Computed values

Crystal; Symmetry; Case; Method; Remark; Volume [Å³/atom]; observed
AgBi₂F₈; C2/m; under 15 GPa pressure; DFT-r2SCAN; -; 11.5; -
tricobalt nitride; P6₃22; (11-20) biaxial strain, ε = -1%; DFT-r2SCAN; doubtful; 9.4; -
Li3SbS4; I4/mmm; at 3 GPa; DFT-r2SCAN; -; 16.7; -
Ti₃VC₂P₂; P-3m1; +1.2% [0001] uniaxial strain; MACE-MPA-0 (machine-learned potential); -; 12.1; -
NiCu7; I4/mmm; -; MACE-MPA-0 (machine-learned potential); -; 11.9; -
Ti₄RuAu; P4/mmm; +3.6% [001] uniaxial strain; DFT-r2SCAN; -; 16.3; -
PdCoNi4; Pmmm; -; EAM (force field); -; 11.7; -
C₂F₃N; Cmc2₁; under 3 GPa pressure; r2SCAN+D3(BJ); -; 11.8; -
Pb₃Sn₂HgS₆; C2/m; -; DFT-PBEsol; -; 24.2; -
WCr₂PtP; P4/mmm; -; DFT-HSE06; doubtful; 16.8; -
TaTi₃C₂Si₂; Pmm2; -; PET-OMat-S (machine-learned potential); -; 13.9; -
La2PdZnP2O2; P-4m2; -; MACE-MPA-0 (machine-learned potential); -; 17.5; -
C₄H₅N₃O₅; P-1; (001) biaxial strain, ε = +1.5%; SevenNet-0+D3(BJ) (machine-learned potential); -; 10.2; unstrained C4H5N3O5 (P-1): volume = 9.84 Å³/atom (170 K, diffraction)
Sc₄LaZn; Pmma; -; PET-OMAD-S (machine-learned potential); -; 24.7; -
C₄H₉NO₄Se; Pc; -; HSE06+D3; -; 9.9; -
Rh4CuZnGa2; P4/mmm; -; DFT-r2SCAN; -; 13.3; -
AuCu3-type YPd₃; -; -; DFT-PBEsol; -; 16.7; volume = 16.74 Å³/atom (diffraction)
ordered Zn₀.₇₅Hg₀.₂₅Se; Cm; -; DFT-PBEsol; -; 23.9; -
YbBiO2; R-3m; -; DFT-r2SCAN; -; 17.0; -
SnGe₄Se₃Te₂; I4mm; -; DFT-PBEsol; -; 24.8; -
Ta₄B₃P; R-3m; -; DFT-r2SCAN; -; 13.1; -
PbSb2O6; P-31m; -; DFT-PBEsol; -; 14.7; volume = 14.54 Å³/atom (diffraction)
Nb4Co3Ni3Cu2; Pm; -1.6% biaxial strain in the (001) plane; DFT-r2SCAN; -; 12.5; -
ordered GaP₀.₈Sb₀.₂; R3m; -; PET-OMat-S (machine-learned potential); -; 22.5; -
rock-salt neptunium monophosphide; -; -; PET-OMat-S (machine-learned potential); -; 22.0; -
TiCrN; P4/nmm; -; DFT-PBEsol; -; 10.1; -
ordered PbSe₀.₅S₀.₅; P-4m2; -; DFT (LDA); -; 35.6; -
BiSeBr; P21/m; -; PET-MAD-S 1.6+D3(BJ) (machine-learned potential); -; 31.8; -
SrFeHgGa₂; P4/mmm; -; SevenNet-0 (machine-learned potential); not the ground state; 22.1; -
C2Cl4N3P; Cmcm; at 0.5 GPa; r2SCAN+D4; -; 18.7; -
ordered Ta₀.₅Nb₀.₅Te₄; P422; -; PET-OMat-S (machine-learned potential); -; 30.0; -
Ni₂Cu₇Sn₃; P3m1; -; DFT-r2SCAN; -; 13.7; -